Computed values

Crystal; Space group; Case; experimental value; Method; Remark; Result
ordered Ba0.5Sr0.5PtGa; P-3m1; -; -; r2SCAN meta-GGA; -; ρ0 × λ (∥ c) 32.85 10⁻¹⁶ Ω m²
ScCu2Ga; P4/mmm; -; -; DFT (PBEsol); -; lowest zone-center optical phonon frequency (negative if imaginary) 114.7 cm-1
PdIrY2C; P4/mmm; -; -; HSE06 hybrid DFT; -; lowest zone-center optical phonon frequency (negative if imaginary) 27.53 cm-1
A15 trivanadium silicide; Pm-3n; -1% [110] uniaxial strain; -; PET-MAD-S 1.6 (machine-learned potential); without LO-TO splitting; highest-frequency Γ mode without LO–TO splitting 369 cm-1
MnCu2GeS4; I-4; -; -; r2SCAN meta-GGA; -; magnetic moment 0.00 μB per atom
Mg2Pd3Si; R-3m; -; -; WC; -; N(E) within ~0.4 eV of EF 0.263 states/eV per atom
TaHf3N3; R3m; keeping the Hf3ZrN3 lattice; -; SevenNet-0 (machine-learned potential); without LO-TO splitting; highest-frequency Γ mode without LO–TO splitting 468 cm-1
Bi2NiLa; P4/nmm; -; -; DFT (PBEsol); -; cell volume per atom 25.2 Å³/atom
ordered BaSrTiTe3.5Se0.5; P1; at a pressure of 2 GPa; -; DFT (PBEsol); -; "longest Te–X distance (X = first-shell neighbor) 2.574 angstrom; volumetric strain -6.424 %"
molybdenum monoarsenide; P4/nmm; -; -; DFT (PBEsol); -; "lowest zone-center optical phonon frequency (negative if imaginary) 137.2 cm-1; phonon contribution to the basal-plane electrical resistivity at 300 K 21.32 μΩ-cm; ρc (phonon-limited, 300 K) 23.29 μΩ-cm; electron-phonon coupling parameter 0.605; electron mean free path at 300 K 4.438 nm"
SnCdCu2S2Se2; C2; +1.5% isotropic strain within the (001) plane; -; DFT (PBEsol); -; cell volume per atom 22.6 Å³/atom
MoAs2; P63/mmc; -; -; HSE06 hybrid DFT; -; lowest zone-center optical phonon frequency (negative if imaginary) 64.14 cm-1
ordered Sn0.125Si0.875C; P-4m2; -; -; PET-OMAD-S+D3(BJ) (machine-learned potential); -; "shear modulus (VRH average) 158.6 GPa; VRH Young's modulus 379.8 GPa; C11 462.4 GPa; C12 34.02 GPa; C13 133.6 GPa; C33 354.6 GPa"
zinc metatitanate; Pnma; keeping the ZnZrO3 lattice; -; DFT (PBEsol); without LO-TO splitting; highest-frequency Γ mode without LO–TO splitting 678 cm-1
SrZn4Si3; P4/mmm; -; -; HSE06 hybrid DFT; doubtful: it includes the strain energy of another functional's geometry; formation energy per atom -0.16 eV per atom
ordered Ga0.25Al0.75P0.5Sb0.5; P-4m2; +1% [001] uniaxial strain; -; MS-B86bl; -; calculated band gap 1.04 eV
NiCr; P4/mmm; -; -; HSE06 hybrid DFT; without LO-TO splitting; highest-frequency Γ mode without LO–TO splitting 321 cm-1
FeLiBr4; Cmmm; -; -; DFT (PBEsol); doubtful: it relaxed to a cell whose proportions differ from the given one's by over 8%; "highest Gamma-point phonon wavenumber of the calculated cell 330.1 cm-1; max. atomic spin moment ms 3.628 μ_B"
SrLiSb; P4/nmm; -; SrLiSb (Pnma): volume 27.29 Å³/atom (diffraction); r2SCAN meta-GGA; -; cell volume per atom 27.9 Å³/atom
Nb3TiC2N2; Pmm2; -; -; HSE06 hybrid DFT; -; calculated band gap 0.00 eV
CoSrO2; P3_121; -; -; MACE-MPA-0 (machine-learned potential); -; "shear modulus (VRH average) 26.30 GPa; VRH Young's modulus 71.58 GPa; C11 128.8 GPa; C12 81.36 GPa; C13 62.22 GPa; C33 109.4 GPa"
zircon-type ScVO4; I41/amd; at 4 GPa; ScVO4 (I41/amd) at ambient pressure: highest zone-centre phonon 914.2 cm⁻¹ (powder, Raman); DFT (PBEsol); without LO-TO splitting; highest-frequency Γ mode without LO–TO splitting 945 cm-1
Ba4SbSe2Br; I4/mmm; -; -; HLE16; -; calculated band gap 1.66 eV
Al4NiCuTa4; Amm2; -; -; HSE12; -; calculated band gap 0.00 eV
BiInO4; Cmmm; +1.5% isotropic strain within the (001) plane; -; r2SCAN meta-GGA; -; "strain energy Es 4.270 meV per atom; average in-plane normal stress (+ tensile, − compressive) 3.356 GPa"
PbKSb; P6_3mc; -; -; PET-MAD-S 1.6+D3(BJ) (machine-learned potential); -; "shear modulus (VRH average) 13.51 GPa; VRH Young's modulus 33.69 GPa; C11 40.75 GPa; C12 14.96 GPa; C13 15.16 GPa; C33 29.86 GPa"
Sc2AsO2; I4/mmm; -; -; mBEEF; doubtful: it includes the strain energy of another functional's geometry; formation energy per atom -2.73 eV per atom
SnAlNaSe4; I-4; -; -; AM05; -; cell volume per atom 29.9 Å³/atom
CdCu2SiSeTe3; Cm; under uniaxial strain of -3% in the [100] direction, other dimensions fixed; -; r2SCAN meta-GGA; -; "strain energy Es 7.390 meV per atom; uniaxial stress (tension positive) -3.026 GPa"
MnGa2S4; I-4; +3% biaxial strain in the (001) plane, other dimensions held; -; r2SCAN+rVV10; -; magnetic moment 0.71 μB per atom
BaCaAg2Te2F2; P4mm; at 2 GPa; -; r2SCAN meta-GGA; -; "unit-cell edge length a 4.299 angstrom; cell parameter along the c axis 9.612 angstrom; density ρ 6.416 g/cc; average nearest-neighbor distance 2.669 angstrom; shortest F–X distance (X in the first shell) 2.415 angstrom; longest F–X distance (X = first-shell neighbor) 2.642 angstrom"
ordered Cs0.5Rb0.5AuO2; Amm2; at a pressure of 2 GPa; -; mBJ; -; calculated Eg^dir 3.005 eV